DFT results

| Formula | Symmetry | System | Method | Result | experiment |
|---|---|---|---|---|---|
| HfNbCr2Al2C2 | #156 | - | DFT (LDA) | theoretical density 7.398 g/cm³; mean nearest-neighbour distance 2.185 Å; cell length a 2.989 Å; unit-cell edge length c 13.16 Å; avg. NN distance at the Hf site (3 neighbors) 2.200 Å | - |
| Na3YCl6 | R-3 | - | DFT-r2SCAN | theoretical density 2.343 g/cm³; mean nearest-neighbour distance 2.675 Å; cell length a 6.966 Å; unit-cell edge length c 18.75 Å; shortest interatomic distance involving Y 2.642 Å | a = 6.973, c = 18.684 Å (diffraction structure refinement) |
| SrGeCO | #156 | - | DFT-PBEsol | theoretical density 4.876 g/cm³; mean nearest-neighbour distance 2.040 Å; cell length a 3.473 Å; unit-cell edge length c 6.138 Å; avg. NN distance at the Ge site (4 neighbors) 2.018 Å | - |
| ZnMn2Se4 | Fd-3m | -1.2% biaxial strain in the (001) plane | DFT-PBE | theoretical density 5.379 g/cm³; mean nearest-neighbour distance 2.501 Å; shortest Se–X distance (X in the first shell) 2.477 Å; maximum first-shell Se–neighbour separation r_max 2.600 Å; strain along the (001) plane normal 1.839 % | - |
| EuBaTi2O6 | #123 | - | DFT-PBEsol | theoretical density 6.578 g/cm³; mean nearest-neighbour distance 2.111 Å; cell length a 3.933 Å; unit-cell edge length c 7.849 Å; avg. NN distance at the Ba site (12 neighbors) 2.832 Å | - |
| BaGeCO | P3m1 | - | DFT-r2SCAN | theoretical density 4.776 g/cm³; mean nearest-neighbour distance 2.138 Å; cell length a 3.945 Å; unit-cell edge length c 6.138 Å; avg. NN distance at the Ba site (4 neighbors) 2.598 Å | - |
| TaNbP2 | #156 | - | DFT-PBEsol | theoretical density 7.428 g/cm³; mean nearest-neighbour distance 2.401 Å; cell length a 3.350 Å; unit-cell edge length c 7.725 Å; avg. NN distance at the P site (4 neighbors) 2.418 Å | - |
| TiSi | #65 | relaxed from orthorhombic Amm2 | DFT-PBEsol | theoretical density 4.473 g/cm³; mean nearest-neighbour distance 2.621 Å; cell length a 3.621 Å; b-axis lattice constant 4.108 Å; unit-cell edge length c 3.791 Å; shortest interatomic distance involving Ti 2.621 Å | TiSi (yeite, FeB type, Pnma): density 4.24 g/cm³ (single crystal, calculated from EBSD cell and empirical formula) |
| SnGeSSe | #156 | - | DFT-PBEsol | theoretical density 5.277 g/cm³; mean nearest-neighbour distance 2.648 Å; cell length a 3.776 Å; avg. NN distance at the Ge site (3 neighbors) 2.532 Å | - |
| Li2Zn | #139 | - | DFT-PBE | theoretical density 2.664 g/cm³; cell length a 2.809 Å; unit-cell edge length c 12.52 Å; avg. NN distance at the Li site (12 neighbors) 2.891 Å | - |
| TiSiCSn | #160 | - | rev-vdW-DF2 | theoretical density 5.162 g/cm³; mean nearest-neighbour distance 2.224 Å; cell length a 3.165 Å; unit-cell edge length c 45.99 Å; mean first-shell distance at the Ti site 2.682 Å | - |
| SnSiC2 | #156 | - | DFT-PBEsol | theoretical density 5.427 g/cm³; mean nearest-neighbour distance 1.974 Å; cell length a 3.320 Å; unit-cell edge length c 10.95 Å; avg. NN distance at the Sn site (4 neighbors) 2.113 Å | - |
| TlI-type AgCl | - | - | rev-vdW-DF2 | theoretical density 5.920 g/cm³; mean nearest-neighbour distance 2.732 Å; cell length a 3.737 Å; b-axis lattice constant 10.98 Å; unit-cell edge length c 3.919 Å; avg. NN distance at the Ag site (5 neighbors) 2.761 Å | AgCl (Fm-3m): density 5.53 g/cm³ |
| ZrTiTe4 | P-3m1 | - | rev-vdW-DF2 | theoretical density 6.381 g/cm³; mean nearest-neighbour distance 2.839 Å; cell length a 3.848 Å; unit-cell edge length c 13.18 Å; avg. NN distance at the Zr site (6 neighbors) 2.892 Å | - |
| Zr2W3N5 | #139 | - | DFT-PBEsol | theoretical density 12.46 g/cm³; mean nearest-neighbour distance 2.159 Å; cell length a 3.107 Å; unit-cell edge length c 22.19 Å; avg. NN distance at the W site (6 neighbors) 2.195 Å | - |
| WSbCl | #187 | - | rev-vdW-DF2 | theoretical density 9.003 g/cm³; mean nearest-neighbour distance 2.691 Å; cell length a 3.142 Å; unit-cell edge length c 14.72 Å; avg. NN distance at the Sb site (3 neighbors) 2.820 Å | - |
| CdSiO3 | C2/m | - | DFT-PBEsol | theoretical density 5.814 g/cm³; mean nearest-neighbour distance 1.820 Å; cell length a 11.38 Å; b-axis lattice constant 2.849 Å; unit-cell edge length c 6.932 Å; β angle of the conventional unit cell 106.8 ° | CdSiO3 (P21/c): density 5.1 g/cm³ |
| In4AlN5 | #160 | - | DFT-PBEsol | theoretical density 6.381 g/cm³; mean nearest-neighbour distance 2.072 Å; cell length a 3.438 Å; unit-cell edge length c 42.43 Å; avg. NN distance at the N site (4 neighbors) 2.113 Å | - |
| RbAlSiO4 | #173 | - | DFT-r2SCAN | theoretical density 3.204 g/cm³; mean nearest-neighbour distance 1.843 Å; cell length a 5.270 Å; unit-cell edge length c 8.814 Å; avg. NN distance at the Rb site (9 neighbors) 3.062 Å | RbAlSiO4 (Pna21): density 3.14 g/cm³ |
| CdZnPbGeO6 | #146 | - | DFT-PBEsol | theoretical density 7.748 g/cm³; mean nearest-neighbour distance 1.989 Å; cell length a 5.373 Å; unit-cell edge length c 14.24 Å; avg. NN distance at the Pb site (6 neighbors) 2.193 Å | - |
| SICl | R-3 | - | DFT-PBEsol | theoretical density 3.016 g/cm³; mean nearest-neighbour distance 2.513 Å; cell length a 17.10 Å; unit-cell edge length c 7.608 Å; mean first-shell distance at the S site 2.559 Å | - |
| MnMoCS | #187 | - | DFT-PBE | theoretical density 6.792 g/cm³; mean nearest-neighbour distance 2.190 Å; cell length a 3.143 Å; unit-cell edge length c 11.14 Å; avg. NN distance at the Mn site (3 neighbors) 2.054 Å | - |
| BaFeHfO4 | #107 | - | DFT-PBEsol | theoretical density 7.870 g/cm³; mean nearest-neighbour distance 2.053 Å; cell length a 3.725 Å; unit-cell edge length c 13.25 Å; avg. NN distance at the Fe site (4 neighbors) 1.863 Å | - |
| Sr2NbSnO6 | P4/m | - | DFT-PBE | theoretical density 5.590 g/cm³; mean nearest-neighbour distance 2.142 Å; cell length a 5.858 Å; unit-cell edge length c 4.180 Å; avg. NN distance at the Nb site (6 neighbors) 2.020 Å | - |
| VNbO4 | #119 | - | DFT-PBEsol | theoretical density 4.812 g/cm³; mean nearest-neighbour distance 1.969 Å; cell length a 3.857 Å; unit-cell edge length c 9.641 Å; avg. NN distance at the V site (6 neighbors) 1.988 Å | - |
| Al3GaO6 | #146 | - | DFT-PBEsol | theoretical density 4.623 g/cm³; mean nearest-neighbour distance 1.874 Å; cell length a 4.835 Å; unit-cell edge length c 13.13 Å; avg. NN distance at the Al site (6 neighbors) 1.922 Å | - |
| RuCoPtSi6 | #44 | - | DFT-PBE | theoretical density 6.572 g/cm³; mean nearest-neighbour distance 2.360 Å; cell length a 3.877 Å; b-axis lattice constant 5.926 Å; unit-cell edge length c 11.52 Å; avg. NN distance at the Pt site (8 neighbors) 2.527 Å | - |
| Al4NAs2Sb | #160 | - | DFT-PBE | theoretical density 3.790 g/cm³; mean nearest-neighbour distance 2.297 Å; cell length a 3.909 Å; unit-cell edge length c 39.09 Å; avg. NN distance at the N site (4 neighbors) 2.195 Å | - |
| CoPtCu | P3m1 | - | DFT-PBEsol | theoretical density 13.96 g/cm³; mean nearest-neighbour distance 2.525 Å; cell length a 2.636 Å; unit-cell edge length c 6.276 Å; avg. NN distance at the Cu site (12 neighbors) 2.608 Å | - |
| In2AlPSb2 | #156 | - | DFT-PBE | theoretical density 4.758 g/cm³; mean nearest-neighbour distance 2.649 Å; cell length a 4.433 Å; unit-cell edge length c 10.89 Å; avg. NN distance at the Al site (4 neighbors) 2.699 Å | - |
| CdTe | #194 | - | DFT-PBEsol | theoretical density 7.274 g/cm³; mean nearest-neighbour distance 3.014 Å; cell length a 4.246 Å; unit-cell edge length c 7.018 Å; avg. NN distance at the Cd site (8 neighbors) 3.138 Å | CdTe (zincblende, F-43m): density 5.8 g/cm³ (300 K) |
| Hg2SeTe | #123 | - | DFT-PBEsol | theoretical density 10.04 g/cm³; mean nearest-neighbour distance 2.927 Å; cell length a 4.139 Å; unit-cell edge length c 5.869 Å; avg. NN distance at the Hg site (6 neighbors) 2.929 Å | - |